{"formula": "NaCl-type ScSb", "experiment": "formation enthalpy = -224 kJ/mol (298 K, direct synthesis calorimetry)", "xc": "DFT (PBE)", "formation energy per atom [eV per atom]": -0.95}
{"formula": "NbVN2", "sg": "P-6m2, hexagonal", "xc": "DFT-LDA", "remark": "doubtful: it includes the strain energy of another functional's geometry", "formation energy per atom [eV per atom]": -1.48}